* Co5Pd3 (space group R3m, no. 160), pressurized to 10 GPa: DFT (PBEsol) cell volume per atom 11.7 Å^3/atom
* silver selenogallate (AgGaSe2) (space group Cm, no. 8): PET-OMat-S (machine-learned potential) cell volume per atom 26.5 Å^3/atom [observed: AgGaSe2 (I-42d): volume 24.42 Å³/atom (diffraction)]
* C10H8Br2Cl2Sb2Pt (space group P-1, no. 2): r²SCAN+D3(BJ) lattice parameter a 3.952 Å, unit cell dimension b 8.615 Å, c lattice constant 10.74 Å, theoretical density 3.647 g cm⁻³, mean distance to the closest neighbouring atom 1.400 Å
* MgZrSe2 (space group P63/mmc): WC (remark: doubtful: the gap is so narrow that the bands may be inverted) hole conductivity effective mass (directional harmonic mean) 0.379 m_e
* antimony selenide iodide (SbSeI) (space group Pnma, no. 62), +2.25% equibiaxial strain in (001): DFT-LDA strain energy per atom 3.976 meV per atom, ⟨σ∥⟩ (tension positive) 0.959 GPa
* Hg2Se3Te2Zn3 (space group Cm, no. 8): HSE06 hybrid DFT calculated minimum vertical band gap 0.865 eV
* Na2LiFeH6 (space group P-3m1), spins parallel: r2SCAN meta-GGA DOS near EF (about ±0.4 eV) 0.272 states/eV per atom, spin polarization near the Fermi level -100 %, highest spin magnetic moment among all atomic sites 1.098 Bohr magnetons
* Pt2Se8SnTa (space group P2/m, no. 10): r²SCAN+rVV10 theoretical density 7.766 g cm⁻³, mean distance to the closest neighbouring atom 2.550 Å, lattice parameter a 6.414 Å, unit cell dimension b 3.700 Å, c lattice constant 11.91 Å, β angle of the conventional unit cell 90.11 deg
* GePbPt5 (space group P4/mmm, no. 123): HSE06 hybrid DFT calculated band gap 0.00 eV
* La3CuZrS7 (space group P63), -1.2% biaxial strain in the (10-10) plane: DFT (PBEsol) (remark: doubtful) CBM effective mass 0.83 m_e
* CoAu6 (space group R-3m): PET-OMat-S (machine-learned potential) bulk modulus K 133 GPa
* SrTa4O11 (space group P6322), at 12 GPa: DFT (PBEsol) cell volume per atom 12.2 Å^3/atom [observed: SrTa4O11 (P6322) at ambient pressure: volume 13.05 Å³/atom (295 K, diffraction)]
* C4H10N2O2 (space group Pnma, no. 62), -0.8% equibiaxial strain in (100): rVV10 hole conductivity effective mass (directional harmonic mean) 3.170 m_e, strain energy per atom 0.155 meV per atom, ⟨σ∥⟩ (tension positive) -0.325 GPa
* UAl2 (space group Fd-3m), +0.8% uniaxial strain along [001]: DFT (PBEsol) DOS near EF (about ±0.2 eV) 1.770 states/eV per atom, spin polarization near the Fermi level 35.58 %, highest spin magnetic moment among all atomic sites 1.959 Bohr magnetons, strain energy per atom 0.753 meV per atom, applied uniaxial stress (σ > 0 for tension) 1.553 GPa
* Rh4Y3Zr (space group P4/mmm, no. 123), +1% equibiaxial strain in (001): DFT (PBEsol) (remark: doubtful: the k-mesh, or the interpolation on it, may be too coarse) DOS near EF (about ±0.2 eV) 0.574 states/eV per atom
* antimony monophosphide (SbP) (space group C2/m, no. 12), pressurized to 2 GPa: rSCAN DOS near EF (about ±0.2 eV) 0.207 states/eV per atom, average Fermi velocity 10.58 10⁵ m/s